{"compound": "Mg3Sn intermetallic", "space_group": "No. 194", "system": "(0001) surface plane, t_film = 7.7 Å", "method": "DFT (PBEsol)", "work function φ [eV]": 3.66}
{"compound": "L12 Pd3Fe", "system": "(111) surface plane, t_film = 8.8 Å", "method": "DFT (PBEsol)", "work function φ [eV]": 5.10}
{"compound": "AgBiAsCl", "space_group": "R3m", "system": "sheet, 4 layers", "method": "DFT (LDA)", "remark": "doubtful", "work function φ [eV]": 4.08}
{"compound": "gray As", "space_group": "R-3m", "system": "(11-20) surface, 9.5 Å film", "observed": "As (R-3m): work function 4.79 eV (photoelectric)", "method": "DFT (PBE)", "work function φ [eV]": 4.74}
{"compound": "iridium germanide IrGe", "system": "(001) surface slab, with a thickness of about 9 Å", "method": "DFT (PBEsol)", "work function φ [eV]": 4.63}
{"compound": "HfZrN", "space_group": "Pmn21", "system": "(100) surface, 8.1 Å film", "method": "DFT (r2SCAN)", "work function φ [eV]": 3.17}
{"compound": "CoNiCu intermetallic", "system": "(100) surface slab, thickness ≈ 12 Å, indexed as {0001} in the underlying hexagonal cell, Ir substituted for the outermost Co", "method": "DFT (r2SCAN)", "work function φ [eV]": 5.67}
{"compound": "PdInSn intermetallic", "space_group": "No. 156", "system": "(11-20) surface plane, t_film = 5.1 Å", "method": "DFT (PBE)", "work function φ [eV]": 4.19}
{"compound": "2H-tantalum disulfide", "system": "atomically thin sheet, 1 ML", "observed": "TaS2 (P63/mmc): work function 5.6 eV", "method": "rev-vdW-DF2", "work function φ [eV]": 6.15}
{"compound": "FeB", "space_group": "Cmcm", "system": "(001) surface, 10.3 Å film", "observed": "FeB (Pnma): work function 3.6 eV", "method": "DFT (PBEsol)", "work function φ [eV]": 5.07}
{"compound": "orthorhombic NiTiSi", "system": "(001) surface plane, t_film = 10.5 Å", "method": "DFT (LDA)", "work function φ [eV]": 4.17}
{"compound": "SnSi3CGe3", "space_group": "Cm", "system": "(010) surface, 5.8 Å film", "method": "DFT (PBEsol)", "work function φ [eV]": 4.88}
{"compound": "hcp silver", "system": "(0001) surface plane, t_film = 11.8 Å", "observed": "Ag (Fm-3m): work function 4.3 eV (approximate)", "method": "vdW-DF-C09", "work function φ [eV]": 4.62}
{"compound": "scandium cobalt carbide Sc3CoC4", "space_group": "No. 71", "system": "(100) surface plane, t_film = 8.4 Å", "method": "DFT (LDA)", "work function φ [eV]": 4.07}
{"compound": "D022-TiGa3", "space_group": "I4/mmm", "system": "(100) surface, 3.8 Å film", "method": "DFT (PBEsol)", "work function φ [eV]": 4.19}
{"compound": "titanium palladium germanide TiPdGe", "space_group": "No. 189", "system": "(10-10) surface plane, t_film = 18.9 Å", "method": "DFT (r2SCAN)", "work function φ [eV]": 4.40}